{"compound": "orthorhombic V₂SiO₄", "space_group": "Fddd, no. 70", "method": "r²SCAN+U", "E_f [eV atom⁻¹]": -2.5}
{"compound": "LuTaO4", "space_group": "I41/amd", "method": "r²SCAN", "E_f [eV atom⁻¹]": -3.4}
{"compound": "trigonal Pt₂Al₃", "space_group": "P3̄m1, no. 164", "method": "GGA-PBE", "E_f [eV atom⁻¹]": -1.0, "measured": "formation enthalpy -475 kJ/mol (quoted from the de Boer and Pretorius compilations)"}
{"compound": "tetragonal Ti₄Re", "space_group": "I4/m, no. 87", "method": "GGA-PBE", "E_f [eV atom⁻¹]": -0.2}
{"compound": "cubic LiTi₃N", "space_group": "Pm3̄m, no. 221", "method": "GGA-PBE", "E_f [eV atom⁻¹]": -0.6}
{"compound": "monoclinic VP₂O₇", "space_group": "C2/c, no. 15", "method": "r²SCAN+U", "E_f [eV atom⁻¹]": -2.4}
{"compound": "rhombohedral CuCr₃VS₆", "space_group": "R3, no. 146", "method": "r²SCAN", "E_f [eV atom⁻¹]": -1.0}
{"compound": "hexagonal Rb₃AgCl₂", "space_group": "P6̄2m, no. 189", "method": "GGA-PBE", "E_f [eV atom⁻¹]": -1.3}
{"compound": "hexagonal VFe₃GeTe₂", "space_group": "P6₃/mmc, no. 194", "method": "r²SCAN+rVV10", "E_f [eV atom⁻¹]": -0.1}
{"compound": "TiMnH4", "space_group": "R-3m", "method": "r²SCAN", "E_f [eV atom⁻¹]": -0.3}
{"compound": "Fe9N8", "space_group": "R3m", "method": "r²SCAN", "E_f [eV atom⁻¹]": 0.0}
{"compound": "cubic LiMgPdP", "space_group": "F4̄3m, no. 216", "method": "r²SCAN", "E_f [eV atom⁻¹]": -0.5}
{"compound": "cubic Co₃Pt", "space_group": "Pm3̄m, no. 221", "method": "GGA-PBE", "E_f [eV atom⁻¹]": -0.1}
{"compound": "hexagonal MnV₂N₃", "space_group": "P6̄2m, no. 189", "method": "r²SCAN", "E_f [eV atom⁻¹]": -1.0}
{"compound": "monoclinic K₂FeVO₅", "space_group": "P2₁, no. 4", "method": "r²SCAN+U", "E_f [eV atom⁻¹]": -2.2}
{"compound": "cubic AcVO₃", "space_group": "Pm3̄m, no. 221", "method": "r²SCAN+U", "E_f [eV atom⁻¹]": -3.2}
{"compound": "γ-Fe₂WO₆", "method": "r²SCAN+rVV10", "E_f [eV atom⁻¹]": -2.0}
{"compound": "TlPb2Te4", "space_group": "R-3m", "method": "r²SCAN+rVV10", "E_f [eV atom⁻¹]": -0.3}
{"compound": "Lu2O2(SO4)", "space_group": "I-42m", "method": "r²SCAN+rVV10", "E_f [eV atom⁻¹]": -2.9}
{"compound": "SrPtTl2", "space_group": "Cmcm", "method": "GGA-PBE", "E_f [eV atom⁻¹]": -0.5}
{"compound": "Ba2CoTaO6", "space_group": "R3m", "method": "r²SCAN+U", "E_f [eV atom⁻¹]": -2.8}
{"compound": "hexagonal K₃Mn₂OsH₉", "space_group": "P6₃/mmc, no. 194", "method": "r²SCAN+rVV10", "E_f [eV atom⁻¹]": -0.2}
{"compound": "tetragonal Fe₂CoP", "space_group": "I4̄, no. 82", "method": "GGA-PBE", "E_f [eV atom⁻¹]": -0.4}
{"compound": "MgFeMo2O8", "space_group": "P1", "method": "r²SCAN+U", "E_f [eV atom⁻¹]": -2.1}
{"compound": "orthorhombic MnFe₂Sn₂O₇(OH)₃", "space_group": "Pmn2₁, no. 31", "method": "r²SCAN+U", "E_f [eV atom⁻¹]": -1.6}
{"compound": "La3CdAlS7", "space_group": "P63", "method": "r²SCANh", "E_f [eV atom⁻¹]": -2.0}
{"compound": "YF3", "space_group": "P63/mmc", "method": "HSE", "E_f [eV atom⁻¹]": -4.2, "measured": "YF3 (Pnma): formation enthalpy -1718.8 kJ/mol (298 K)"}
{"compound": "orthorhombic Ni₄Se₅", "space_group": "C222₁, no. 20", "method": "r²SCAN", "E_f [eV atom⁻¹]": -0.3, "measured": "Ni0.80Se (alloy): formation enthalpy -66.2 kJ/mol (synthesis at 1050 K, recalculated to 298.15 K, direct synthesis calorimetry)"}
{"compound": "LiZnSbO4", "space_group": "C2/m", "method": "r²SCAN", "E_f [eV atom⁻¹]": -1.7}
{"compound": "hexagonal Ca₂ZnGe₃", "space_group": "P6/mmm, no. 191", "method": "r²SCAN", "E_f [eV atom⁻¹]": -0.5}
{"compound": "Y3Mg2TiS8", "space_group": "R-3m", "method": "r²SCAN", "E_f [eV atom⁻¹]": -2.0}
{"compound": "orthorhombic PuMo₂O₇", "space_group": "Cmc2₁, no. 36", "method": "r²SCAN", "E_f [eV atom⁻¹]": -2.5}